With PBEsol, we obtain for K₂ZrTaS₆ in Fm3̄m, cubic (remark: without LO-TO splitting) a top optical phonon of 471 cm-1.

With HSE06+D3(BJ), we obtain for AlSBr in P2₁/m, monoclinic a calculated band gap of 4.01 eV.

Calculations on InGa4Al2As7 in R3m (on the lattice of InGa4Al2P7) with PBEsol yield a hole mass (harmonic mean over directions) of 0.238 m_e.

Calculations on Al₆Se₅S in P3m1, trigonal with HSE06+D3 yield a calculated band gap of 2.08 eV.

Calculations on CdHgZn₃Se₅ in R3m, rhombohedral with PBEsol yield an energy of formation of -0.52 eV/atom.

With r2SCAN, we obtain for In₂ScB₂N₅ in R3m, rhombohedral (remark: doubtful) a hole mass (harmonic mean over directions) of 0.580 m_e.

Calculations on TiSTe in P3m1, trigonal with r2SCAN+D3(BJ) yield a volume of 23.4 Å³/atom.

With PBEsol, we obtain for NaDySSe in R3m, rhombohedral an energy of formation of -1.74 eV/atom.

Calculations on Ni₃AlSi₂ in P4/mmm, tetragonal (at 2.5 gigapascals) with LDA yield a density of states within about 0.2 eV of the Fermi level of 0.258 states/eV per atom.

Calculations on Cu3Au-type TiIr₃ with HSE06 yield a volume of 14.1 Å³/atom. Experimentally, it has a volume of 14.36 Å³/atom (diffraction).

Calculations on blue gold (AuIn₂) (ε_biax = +3% in the (110) plane) with PBEsol yield a volume of 24.0 Å³/atom. Experimentally, unstrained AuIn2 (Fm-3m) has a volume of 22.91 Å³/atom (diffraction).

Calculations on Ca8Mg5Zn in Cmmm (at 4 GPa) with PBEsol yield a volume of 27.3 Å³/atom.